DFT results

Crystal	Symmetry	Case	Method	Remark	Result	lab value
H2O5Si2Zr	C2	-	r²SCAN+rVV10	-	calculated monolayer E_g,dir − E_g 0.00 eV; isolated-layer ionization energy IE (work function if metallic) 8.03 eV; vacuum level difference across the freestanding monolayer 0.00 eV; calculated E_g(monolayer) − E_g(bulk) 0.44 eV; areal magnetization of an isolated monolayer 0 μB per nm²	-
AsGe2Te	R-3m	-	r²SCAN+rVV10	-	enthalpy of formation -0.03 eV per atom	-
FLuO	I4_1md	-	r2SCAN	-	atomic volume 16.4 Å^3/atom	-
GaMgPd2	Fm-3m	-	r2SCAN	-	enthalpy of formation -0.71 eV per atom	-
ordered TlIn0.5Ga0.5Te2	I-42m	-	r²SCAN+rVV10	-	calculated E_gap 0.68 eV	TlIn0.5Ga0.5Te2 (alloy, I4/mcm): band gap = 0.85 eV (thermal gap from resistivity and Hall carrier density)
CrCsS2	Immm	-	r²SCAN+rVV10	-	net magnetization 0.00 μB/atom	-
Ta3Ni4Ir3Pt2	P-1	-	r2SCAN	-	energy relative to competing phases 23 meV per atom	-
KS3Ta	Cc	-	r²SCAN+rVV10	-	atomic volume 25.7 Å^3/atom	-
As2CuNa4	R-3m	-	PBE	-	enthalpy of formation -0.32 eV per atom	-
Ca3PbSe4	Pm-3m	-	HSE06	-	calculated E_g^dir 1.43 eV	-
P4O10	I-43m	-	r²SCAN+D4	-	atomic volume 16.6 Å^3/atom	P4O10 (Pnma): volume = 11.50 Å³/atom (233 K, diffraction)
AuCu2Pd2	P4/nmm	-	r2SCAN	-	bulk modulus K 169 GPa	-
Sn16ICl8F55	P4mm	-	r²SCAN+rVV10	-	calculated E_gap 1.83 eV	-
CaIn2N2	R-3m	-	r2SCAN	-	net magnetization 0.00 μB/atom	-
Ga3NiZr2	Cm	-	r2SCAN	-	calculated density 7.52 g/cc; energy relative to competing phases 16 meV per atom; atomization energy per atom 4.74 eV per atom; electronic density of states at the Fermi level N(E_F) 0.46 per eV per atom	-
CuF4Li2	P2/c	-	r2SCAN	-	net magnetization 0.00 μB/atom	-
MAX-phase GaNTi2	-	-	PBE	-	calculated E_gap 0.00 eV	-
quadruple perovskite CaCu3Fe4O12	Im-3	-	r²SCAN+U	-	atomic volume 9.9 Å^3/atom	-
Ca16O24Pd3Sn	P2/m	-	r2SCAN	-	calculated density 4.00 g/cc; energy relative to competing phases 92 meV per atom; atomization energy per atom 5.20 eV per atom	-
B2CoIr2Y	Cmmm	non-spin-polarized	r2SCAN	-	rigidity modulus 134 GPa; Young's modulus 342 GPa	-
ordered Na0.5Li0.5MgBi	P-3m1	-	r2SCAN	-	calculated density 5.19 g/cc; energy relative to competing phases 67 meV per atom; atomization energy per atom 2.24 eV per atom	-
Au3Dy2Si3	Amm2	-	r2SCAN	4f moments left out	net magnetization 0.00 μB/atom	-
Ba3FeN3	P6_3/m	-	HSE06	-	calculated E_g^dir 0.44 eV	-
K2MnSe2	Ibam	-	r2SCAN	-	net magnetization 0.00 μB/atom	-